DFT results

When MgAgSe$_2$O$_6$ (C2/m, no. 12) is calculated with DFT-r2SCAN, the lowest optical-branch frequency at the BZ center (negative for an imaginary mode) is 100.1 cm-1. We ran HSE06+D3 on AuBr$_3$ (P$\bar{1}$, no. 2) (at 3 GPa) and found that its calculated smallest valence-to-conduction band gap at the same k-point is 1.671 eV. When TiVSi (P4/nmm, no. 129) (-1% uniaxial strain along [100]) is calculated with DFT-PBEsol, the near-Fermi-level density of states (DOS, window half-width ≈ 0.2 eV) is 0.519 states/eV per atom, the E$_{strain}$ is -0.133 meV per atom and the uniaxial stress (+ tensile, − compressive) is 0.329 GPa. When Sn$_3$S$_5$Se (P3m1, no. 156) (on the lattice of V3S5Se) is calculated with HSE06+D3(BJ), the calculated energy band gap is 0.0 eV. When LuPd$_2$Ag (P4/mmm, no. 123) (on the lattice of ScPd2Ag) is calculated with DFT-HSE06, the near-Fermi-level density of states (DOS, window half-width ≈ 0.2 eV) is 0.251 states/eV per atom and the average electron speed at the Fermi level is 3.342 10⁵ m/s. We ran DFT-PBEsol on CaSiTeO$_6$ (P$\bar{6}$c2, no. 188) and found that its calculated smallest valence-to-conduction band gap at the same k-point is 3.593 eV. We ran MACE-MPA-0 (machine-learned potential) on Zr$_2$Zn$_3$Ge (Pmm2, no. 25) and found that its E$_{form}$ is -0.4 eV atom⁻¹. We ran DFT-HSE06 on ZnHgTe$_2$ (P3m1, no. 156) and found that its calculated smallest valence-to-conduction band gap at the same k-point is 0.711 eV. We ran DFT-r2SCAN on Zn$_2$Si$_2$Bi$_3$Sb (C2, no. 5) and found that its bulk modulus K is 49 GPa. We ran r²SCAN+D4 on SO$_2$ (P2$_1$2$_1$2$_1$, no. 19) (+3% shear strain between [001] and [010]) and found that its E$_{strain}$ is 0.431 meV per atom and its shear stress τ is 0.268 GPa. We ran rSCAN on La$_2$NiAg (P4/mmm, no. 123) and found that its near-Fermi-level density of states (DOS, window half-width ≈ 0.2 eV) is 1.038 states/eV per atom and its average electron speed at the Fermi level is 3.826 10⁵ m/s. We ran DFT-HSE06 on SnCdTe$_2$ (P3m1, no. 156) and found that its calculated smallest valence-to-conduction band gap at the same k-point is 1.497 eV. When h-BN (P63/mmc) (+4.5% shear strain between [0001] and [1-100]) is calculated with r²SCAN+rVV10, the mean NN distance is 1.444 angstrom, the smallest first-neighbour distance of nitrogen is 1.444 angstrom and the longest N bond length in the first coordination shell is 1.444 angstrom. We ran SevenNet-l3i5 (machine-learned potential) on K$_2$CdGeO$_4$ (I$\bar{4}$, no. 82) and found that its C$_{44}$ is 26.02 GPa, its polycrystalline Poisson's ratio ν (Hill average) is 0.356, its isotropic aggregate V$_P$ is 4.069 km/s, its transverse elastic wave velocity in the polycrystal is 1.926 km/s and its Debye temperature from elastic constants is 248.1 K. When Ga$_4$P$_2$AsSb (Pmm2, no. 25) is calculated with GFN1-xTB (tight binding) (remark: without LO-TO splitting), the maximum zone-center phonon frequency (no LO-TO splitting) is 311 cm-1. When Cs$_2$CaMgBi$_2$ (P$\bar{4}$m2, no. 115) is calculated with mTASK, the electron effective mass m* is 0.25 m0. When WMoIrCo (Pmmm, no. 47) (+2.4% biaxial strain in the (001) plane) is calculated with PET-OMat-S (machine-learned potential) (remark: without LO-TO splitting), the maximum zone-center phonon frequency (no LO-TO splitting) is 193 cm-1. We ran PET-MAD-S 1.6+D3(BJ) (machine-learned potential) on Ag$_3$TiF$_7$ (R3m, no. 160) and found that its E$_{form}$ is -2.3 eV atom⁻¹. When Na$_4$BaAs$_2$ (R$\bar{3}$m, no. 166) is calculated with WC, the Debye temperature from elastic constants is 252.2 K. When Sc$_2$SbTe (R3m, no. 160) is calculated with DFT-PBEsol, the direction-averaged resistivity scaling figure of merit (ρ$_{0λ}$) is 19.79 10⁻¹⁶ Ω m², the ρ$_{0λ}$ within the basal plane is 15.86 10⁻¹⁶ Ω m², the (ρλ)_c is 39.21 10⁻¹⁶ Ω m², the polycrystalline Poisson's ratio ν (Hill average) is 0.270, the isotropic aggregate V$_P$ is 4.577 km/s and the transverse elastic wave velocity in the polycrystal is 2.568 km/s. When BaZnGa (P4/nmm) is calculated with DFT-PBEsol, the polycrystalline shear modulus in the Voigt-Reuss-Hill approximation is 17.12 GPa, the Hill Young's modulus E$_H$ is 42.45 GPa, the C$_{11}$ is 72.73 GPa, the C$_{12}$ is 6.64 GPa, the C$_{13}$ is 16.86 GPa and the C$_{33}$ is 31.37 GPa. When LaSe$_2$ (C2/m, no. 12) is calculated with DFT-PBEsol, the a is 8.221 angstrom, the b-axis lattice constant is 5.361 angstrom, the cell length c is 7.849 angstrom, the D$_{calc}$ is 5.775 g/cm^3, the mean NN distance is 2.808 angstrom and the average bond length from La to its 8 closest atoms is 3.077 angstrom. We ran DFT-HSE06 on BaNi3Zn2 (P6/mmm) (remark: without LO-TO splitting) and found that its maximum zone-center phonon frequency (no LO-TO splitting) is 251 cm-1. When PH2F3 (Cmcm) (at 1.5 GPa) is calculated with r²SCAN+D3(BJ) (remark: doubtful: it relaxed to a cell whose proportions differ from the given one's by over 8%), the calculated smallest valence-to-conduction band gap at the same k-point is 7.343 eV. When K$_2$Li$_2$ZrTe$_4$ (C222, no. 21) is calculated with DFT-PBEsol, the E$_{form}$ is -1.0 eV atom⁻¹. When RbCuC$_2$ (P4/mmm, no. 123) is calculated with DFT-r2SCAN, the a is 4.503 angstrom, the cell length c is 4.905 angstrom, the D$_{calc}$ is 2.889 g/cm^3 and the mean NN distance is 1.892 angstrom. In the lab, it shows a = 4.431, c = 4.934 Å (10 K, time-of-flight neutron powder diffraction). When GaB$_2$NP$_2$ (P3m1, no. 156) is calculated with DFT-PBEsol, the E$_{form}$ is -0.5 eV atom⁻¹. We ran PBEsol+DMFT on TiPtAl$_2$ (Fm$\bar{3}$m, no. 225) and found that its largest lasting magnetic moment of any d shell in the paramagnetic regime is 1.498 μB and its largest instantaneous d-electron local moment is 2.123 μB. When BSe (Fmm2, no. 42) is calculated with r²SCAN+rVV10 (remark: without LO-TO splitting), the maximum zone-center phonon frequency (no LO-TO splitting) is 1001 cm-1. We ran r²SCANh on CsCl-type BaTe (at 6 GPa) and found that its mean atomic volume is 33 Å3/atom. In the lab, BaTe (Fm-3m) at ambient pressure shows a volume of 42.62 Å³/atom (diffraction). When V$_2$S$_5$ (C2/c, no. 15) (on the lattice of Ta2S5) is calculated with r²SCAN+D3(BJ), the calculated energy band gap is 0.0 eV. When Y4C3 (I-43d) is calculated with DFT-r2SCAN, the mean atomic volume is 17 Å3/atom.